## MgZnSn2O6 (No. 8)
DFT-PBEsol results
volume per atom: 12.1 A^3/atom

## Mg3GeZn2O6 (P1)
DFT-PBEsol results
volume per atom: 11.9 A^3/atom

## In3Ga2AlN6 (No. 8), P = 4 GPa
rev-vdW-DF2 results
volume per atom: 13.3 A^3/atom

## TiNiGe half-Heusler
MACE-MPA-0+D3(BJ) (machine-learned potential) results
volume per atom: 14.6 A^3/atom

## Hf2SnO6 (Immm)
MACE-MPA-0 (machine-learned potential) results
volume per atom: 11.0 A^3/atom

## HfSnSi2O8 (No. 3), -1% biaxial strain parallel to (010)
DFT-r2SCAN results
volume per atom: 10.8 A^3/atom

## NdPr4Ni2Zn3 (No. 123)
DFT-PBE results
volume per atom: 24.0 A^3/atom

## KGePBr2 (No. 187), P = 1.5 GPa
PET-MAD-S 1.6 (machine-learned potential) results
volume per atom: 27.4 A^3/atom

## PtCo7Ge7Si (No. 8)
r2SCAN+rVV10 results
volume per atom: 13.0 A^3/atom

## LiPSe2 (No. 123)
WC results
volume per atom: 18.2 A^3/atom

## CsBaI3 (No. 62), ε_[001] = -1.5%, uniaxial
MACE-MPA-0+D3(BJ) (machine-learned potential) results
volume per atom: 47.9 A^3/atom

## zinc-blende SiGe (F-43m)
PET-OMAD-S (machine-learned potential) results
volume per atom: 21.2 A^3/atom

## Zr2CN (No. 123), ε_[001] = -3%, uniaxial
DFT-PBE results
volume per atom: 12.3 A^3/atom

## MgZnNI (No. 160), P = 8 GPa
DFT-PBE results
volume per atom: 15.8 A^3/atom

## HfTiGe2O8 (No. 121)
DFT-PBEsol results
volume per atom: 10.1 A^3/atom

## Lu3TaO7 (Cmmm)
SevenNet-l3i5 (machine-learned potential) results
volume per atom: 13.0 A^3/atom

## ZrTi3NbN5 (No. 107)
DFT-PBEsol results
volume per atom: 10.1 A^3/atom

## MnFe2CoNi8 (P4/mmm), -1.5% uniaxial strain along [001]
MEAM (force field) results
volume per atom: 11.2 A^3/atom

## Pb4Ti2Sb2O13 (Imm2), +0.75% biaxial strain in the (100) plane
PET-OMat-S (machine-learned potential) results
volume per atom: 14.1 A^3/atom

## Si4Ge3C (No. 215)
DFT-PBE results
volume per atom: 18.6 A^3/atom

## D022 HfAl3
MACE-MPA-0 (machine-learned potential) results
volume per atom: 16.9 A^3/atom

## low quartz (SiO2)
DFT-PBEsol results
volume per atom: 12.9 A^3/atom
experiment: volume = 12.56 Å³/atom (diffraction)

## Li2AlGa2As (P3m1), +1.5% biaxial strain in the (10-10) plane
DFT-PBEsol results
volume per atom: 18.2 A^3/atom

## NbBi (No. 109)
LAK results
volume per atom: 24.4 A^3/atom

## Zn3Sb2P4 (No. 215)
DFT-r2SCAN results
volume per atom: 23.6 A^3/atom

## BaHfFe2Si2 (P4mm)
SevenNet-0 (machine-learned potential) results
volume per atom: 20.1 A^3/atom

## cubic SrTiO3 (Pm-3m), +1% uniaxial strain along [110]
DFT (LDA) results
volume per atom: 11.5 A^3/atom
experiment: unstrained SrTiO3 (Pm-3m): volume = 11.91 Å³/atom (diffraction)

## Cu2InAlS4 (No. 164)
r2SCAN+D3(BJ) results
volume per atom: 20.2 A^3/atom

## CdZn2Se3 (No. 156)
AM05+U results
volume per atom: 23.9 A^3/atom

## CoCu3 (No. 123)
DFT-PBEsol results
volume per atom: 11.2 A^3/atom

## SnSiO4 (P21), -0.8% biaxial strain in the (100) plane
MACE-MPA-0 (machine-learned potential) results
volume per atom: 18.3 A^3/atom

## Cr5Te8 (No. 164), P = 0.5 GPa
DFT-PBE results
volume per atom: 25.1 A^3/atom